HSE06 gives silicon on the carbon site (Si_C) in β-cadmium oxalate (8.33% Si doping) a computed largest spacing between adjacent energy levels near the Fermi level of 4.124 eV and a computed electronic gap between occupied and empty levels of 4.124 eV.
mTASK gives neutral silicon on the molybdenum site (Si_Mo) (14-fold site) in Mo3Si4 (I4/mmm, tetragonal) (35-site supercell) a DOS near E_F (about ±0.4 eV) of 0.226 states/eV per atom.
HSE06 predicts that an ordered PbSe0.5Te0.5(010) slab (C2/m, monoclinic) (t_film = 4.4 Å) has a computed direct gap E_g,dir of 2.045 eV. When bulk PbSe0.5Te0.5 (alloy, Fm-3m) is measured, the band gap is 0.3 eV (300 K, optical gap).
optB88-vdW predicts that iodine on the selenium site (I_Se) (6-fold site) in Bi3Se4 (R-3m, rhombohedral) (1/16 substitution) has a DOS near E_F (about ±0.4 eV) of 0.424 states/eV per atom.
HSE06 gives a Pd2LaMgGe2(10-10) slab (P-3m1, trigonal) (t_film = 7.5 Å) a DOS near E_F (about ±0.2 eV) of 0.380 states/eV per atom.
HSE06 gives CoNi3Al3 (Imm2) a total magnetic moment per atom of 0.33 μB per atom.
r²SCAN gives a CoFe3Mn3(11-20) slab (R3m, rhombohedral) (t_film = 3.6 Å) (remark: not the ground state) a DOS near E_F (about ±0.2 eV) of 0.646 states/eV per atom, a spin polarisation of the electronic states near the Fermi level of -56.49 % and a maximum spin magnetic moment on a single atom of 4.160 Bohr magnetons.
r²SCAN-L predicts that ordered In0.5Ga0.5S (C2/c, monoclinic) has a computed energy band gap of 0.81 eV.
HSE06 gives neutral molybdenum on the tungsten site (Mo_W) in Mo5W2Ta (I4/mmm, tetragonal) (32-atom supercell, referenced to the pure elements) (remark: doubtful: it includes the strain energy of another functional's geometry) an E_f of 0.07 eV.
LDA predicts that NbTaK2O6 (Fm-3m, cubic) has an arithmetic mean of the Voigt and Reuss shear moduli of 134.2 GPa, a Hill Young's modulus E_H of 334.1 GPa, an alloy formation enthalpy from the Pm-3m parent compounds KTaO3 and KNbO3 of 0.545 meV per atom, a Voigt-Reuss-Hill Poisson ratio ν_VRH of 0.245, a longitudinal wave velocity of the polycrystalline aggregate of 8.124 km/s and a transverse acoustic velocity v_T in polycrystalline form of 4.722 km/s.
HSE06 gives Ni2ScSi (P63/mmc, hexagonal) a DOS near E_F (about ±0.4 eV) of 0.364 states/eV per atom.
EAM (force field) gives TaTi (Cmmm, orthorhombic) a mean atomic volume of 17.9 Å^3/atom.
HSE06 gives Br substituting for Se in Hf4SnC2Se (P-6m2) (1 in 4) a DOS near E_F (about ±0.4 eV) of 0.250 states/eV per atom.
PBEsol gives RhIn3Na4Se8 (R-3m, rhombohedral) a mean atomic volume of 22.9 Å^3/atom.
PBEsol gives a Sn2Pb3S5(010) slab (C2/m, monoclinic) (t_film = 8.2 Å) a conduction band minimum below the vacuum level of 3.50 eV.
r²SCAN+SOC predicts that Zn3CaGe2 (C2/m, monoclinic) (remark: doubtful: it includes the strain energy of another functional's geometry) has a ΔH_f of -0.26 eV/atom.